Simulation summary

At the LDA level, lutetium-doped Hf0.5Zr0.5O2 in the polar Pca2_1 phase, Lu on 6.25% of cation sites with compensating V_O on 1.56% of O sites ((111) film, 0% biaxial strain, one Hf15Zr15Lu2O63 SQS) (remark: not checked against measurements) shows a lattice constant a of 5.196 Å, a lattice constant b of 5.008 Å and a lattice constant c of 5.044 Å. According to LDA, Sc-doped, O-deficient Pca2_1 HfO2 with Sc on 6.25% of cation sites and O vacancies on 1.56% (charge-compensating) plus 1.56% (uncompensated) of the O sites (σ = 0, single SQS configuration, Hf30Sc2O62) (remark: not checked against measurements) has a lattice constant a of 5.171 Å, a lattice constant b of 4.972 Å and a lattice constant c of 5.001 Å. According to LDA, B1-phase GaN with Zn occupying 16.7% and Si occupying 16.7% of cation sites (σ = 0, single SQS configuration, Ga32Zn8Si8N48) (remark: not checked against measurements) has a lattice constant a of 4.157 Å. At the r²SCAN level, CaCu5-type Cu5Y (P6/mmm) shows a lattice constant a of 4.994 Å and a lattice constant c of 4.037 Å. As measured, Cu5Y (P6/mmm) has a = 4.984, c = 4.117 Å (diffraction). According to PBEsol, Ba-substituted perovskite SrTiO3 (3 Ba on Sr sites per 4 formula units) (lowest arrangement found, (001) film at 0% biaxial strain, space group Pm, pseudocubic axes a ≤ b) (remark: not checked against measurements; for one orientation of the dopants) has a lattice constant a of 3.966 Å, a lattice constant b of 3.966 Å, a lattice constant c of 3.964 Å, a volume per formula unit of 62.34 Å³, a mean bond angle at the anions that join octahedra of 173.1 degrees and a largest deviation of a cell angle from 90° of 0.1 degrees. At the RPBE level, LiPt7 (Fm-3m) shows a lattice constant a of 7.9043 Å. Measurements on it find a = 7.725 Å (diffraction). At the HSE06 level, wurtzite AlN with 12.5% Sr and 12.5% Zr on the cation sublattice (σ = 0, single SQS configuration, Al36Sr6Zr6N48) (remark: not checked against measurements) shows a lattice constant a of 3.279 Å and a lattice constant c of 5.161 Å. At the r²SCAN level, wurtzite Al0.67Sc0.33N doped with 50% Ga on the cation sites (σ = 0, single SQS configuration, Ga24Sc16Al8N48) shows a lattice constant a of 3.292 Å and a lattice constant c of 5.169 Å. According to HSE06, wurtzite Al0.67Sc0.33N with 4.17% Zn and 4.17% Hf on the cation sublattice (σ = 0, single SQS configuration, Al28Sc16Hf2Zn2N48) (remark: not checked against measurements) has a lattice constant a of 3.294 Å and a lattice constant c of 5.004 Å. At the LDA level, wurtzite Ga0.75Sc0.25N with B on 2.08% of the cation sites (stress-free, one quasi-random Ga35Sc12BN48 cell) (remark: not checked against measurements) shows a lattice constant a of 3.228 Å and a lattice constant c of 5.120 Å. According to PBEsol, sphalerite-type AlN with Ca and V occupying 25% and 12.5% of the cation sublattice, respectively (σ = 0, single SQS configuration, Al30Ca12V6N48) (remark: not checked against measurements) has a lattice constant a of 4.583 Å. According to LDA, a rutile TiO2/ZrO2 (001) superlattice (1 and 3 cation planes in turn, stress-free, space group Cmmm, the ideal rutile cell's axes a ≤ b) (remark: not checked against measurements) has a lattice constant a of 4.748 Å, a lattice constant b of 4.748 Å, a lattice constant c of 3.154 Å, a volume per formula unit of 35.55 Å³ and a largest deviation of a cell angle from 90° of 0.1 degrees. According to LDA, h-BN-like AlN with 8.33% B substitution on the cation sublattice, layers constrained to be planar (pinned to the wurtzite polymorph's (0001) surface mesh, biaxial in-plane strain of +3%, cation disorder from a single Al44B4N48 SQS) (remark: not checked against measurements) has a lattice constant a of 3.137 Å and a lattice constant c of 4.326 Å. At the r2SCAN+rVV10 level, perovskite CaTiO3 with 1 Mg for Ti and 2 Ta for Ti in 8 formula units (lowest arrangement found, stress-free, space group P1, pseudocubic axes a ≤ b ≤ c) (remark: not checked against measurements) shows a lattice constant a of 3.830 Å, a lattice constant b of 3.842 Å, a lattice constant c of 3.856 Å, a volume per formula unit of 56.75 Å³, a mean bond angle at the anions that join octahedra of 152.4 degrees and a largest deviation of a cell angle from 90° of 1.3 degrees. At the PBEsol level, InP (indium phosphide) (F-43m) (at a constant hydrostatic tensile stress of 2 GPa) shows a lattice constant a of 5.942 Å. Measurements on InP (F-43m) at ambient pressure find a = 5.87 Å (300 K). At the r2SCAN+rVV10 level, Hf0.5Zr0.5O2 (Pca2₁) doped with Ce at 6.25% of the cation sublattice ((111) film, -2% biaxial strain, one Hf15Zr15Ce2O64 SQS) (remark: not checked against measurements) shows a lattice constant a of 5.217 Å, a lattice constant b of 5.038 Å and a lattice constant c of 5.066 Å.